Simulation summary

Calculations on Zr2Ir3In2 [No. 166] with mBEEF yield a formation enthalpy of -0.69 eV per atom.

With GGA-PBEsol, we obtain for NbZr2CN2 [I4mm] a basal-plane ρλ of 7.069 10⁻¹⁶ Ω m², a product of resistivity and electron mean free path along the c direction of 19.76 10⁻¹⁶ Ω m², a Poisson's ratio from the Hill-averaged bulk and shear moduli of 0.245, a polycrystalline P-wave velocity of 8.157 km/s, an isotropic aggregate VS of 4.742 km/s and a θD^el of 691.2 K.

Calculations on MgPb5 [No. 189] with SevenNet-0 (machine-learned potential) yield a bulk elastic modulus of 38 GPa.

With PET-OMat-S (machine-learned potential), we obtain for L12 PdAu3 [Pm-3m] a formation enthalpy of -0.10 eV per atom. Experimentally, PdAu3 (alloy, Fm-3m) has a formation enthalpy of -32 kJ/mol (298 K, direct reaction calorimetry).

With evGW0@r2SCAN, we obtain for NaAuF2 [No. 166] a calculated band gap of 3.69 eV.

With N12, we obtain for Sc6Co3NiZn2 [No. 107] a cell volume per atom of 15.9 Å^3/atom.

Calculations on ScInZnSe3 [No. 63] (biaxially strained by -1% in the (010) plane) with r2SCANh yield a calculated min. direct gap of 2.054 eV, an E(ε) − E(0) of 1.417 meV per atom and a direction-averaged in-plane stress σip (positive for tension) of -0.922 GPa.

Calculations on WReSSe3 [No. 31] with rev-vdW-DF2 yield a density of states within about 0.4 eV of the Fermi energy of 0.374 states/eV per atom.

With LAK, we obtain for MgRh2NiC [No. 123] (biaxially strained by -1.6% in the (110) plane) a calculated band gap of 0.00 eV.

Calculations on Ba4Zn3HgAs4 [No. 1] (in the Ca4Zn3HgAs4 lattice) with r²SCAN (remark: without LO-TO splitting) yield a highest phonon wavenumber at q = 0 (without LO–TO splitting) of 245 cm-1.

With PET-MAD-S 1.6 (machine-learned potential), we obtain for CsRbGeBrCl3 [No. 44] a formation enthalpy of -1.66 eV per atom.

With r²SCAN, we obtain for LuAl [No. 221] (uniaxial strain ε = -0.8% along [001]) (remark: doubtful: the differences between the cells may be largely numerical noise or rounding) a wavenumber of the lowest-lying optical phonon at the Brillouin zone centre (negative if imaginary) of 240.1 cm-1.

With SevenNet-l3i5+D3(BJ) (machine-learned potential), we obtain for thionyl chloride (SOCl2) [No. 11] a bulk elastic modulus of 8 GPa.

With GW (G₀W₀@PBE), we obtain for germanium disulfide (GeS2) [No. 122] (under 4 GPa pressure) a calculated band gap of 3.29 eV. In the lab, GeS2 (amorphous) at ambient pressure shows an optical gap of 3.2 eV (298 K, approximate).

With GGA-PBEsol, we obtain for Hg2Mg2Se3Te [No. 115] (biaxially strained by +1.6% in the (100) plane) (remark: doubtful: the gap is so narrow that the bands may be crossed or inverted) a calculated band gap of 0.06 eV.

Calculations on BaLa2Co [No. 160] with BLYP (remark: doubtful: it includes the strain energy of another functional's geometry) yield a formation enthalpy of -0.12 eV per atom.

Calculations on YMn2SnSi [Cmcm] with HSE yield a cell volume per atom of 20.5 Å^3/atom.

With GGA-PBEsol, we obtain for AuO [No. 131] a formation enthalpy of 0.06 eV per atom.

With HSE, we obtain for Ba3Hf2O7 [No. 139] (remark: without LO-TO splitting) a highest phonon wavenumber at q = 0 (without LO–TO splitting) of 679 cm-1.

With r²SCAN, we obtain for W3Te4 [No. 176] (uniaxial strain ε = +3% along [1-100]) a density of states within about 0.4 eV of the Fermi energy of 0.562 states/eV per atom, an E(ε) − E(0) of 3.440 meV per atom and a tension-positive uniaxial stress of 1.355 GPa.

Calculations on MgHg3S2Te2 [No. 160] with OFR2 yield a cell volume per atom of 29.6 Å^3/atom.

Calculations on Nb3Co2Mg3 [No. 189] with PET-OMat-S (machine-learned potential) yield a wavenumber of the lowest-lying optical phonon at the Brillouin zone centre (negative if imaginary) of 91.62 cm-1.

With rMS-RPBEl, we obtain for C15b HfNi5 a spin polarization P close to the Fermi level of -40.22 % and a largest atomic spin magnetic moment of 0.589 μ_B.

Calculations on Rh2Sb [No. 225] with HSEsol yield a calculated band gap of 0.00 eV.